As measured, NdOCl (P4/nmm) has a band gap of 4.57 eV (nanostructure). Within DFT-HSE06, neodymium oxychloride (Cmme) (lattice fixed to that of NdOBr) is found to have a computed energy band gap of 4.75 eV.
MnFeNi (Fmm2) was studied in RPBE, where its magnetic moment per atom equals 0.00 μ_B/atom.
Within PBE+U, K3CoV2O8 (C2/m) is found to have a formation enthalpy of -2.16 eV per atom.
Within PET-MAD-S 1.6+D3(BJ) (machine-learned potential), CdTaVO6 (P-1) (P-1 site ordering, fraction of unlike pairs = 67%) is found to have a VRH shear modulus G of 51.04 GPa, a Hill-averaged Young's modulus of 133.2 GPa, a maximum zone-centre phonon frequency ω_max of the modelled cell of 875.8 cm-1, a ΔE relative to the Cm configuration of -7.948 meV atom⁻¹, a Poisson's ratio ν_H in the Hill approximation of 0.304 and a longitudinal acoustic velocity (polycrystalline average) of 5.263 km/s.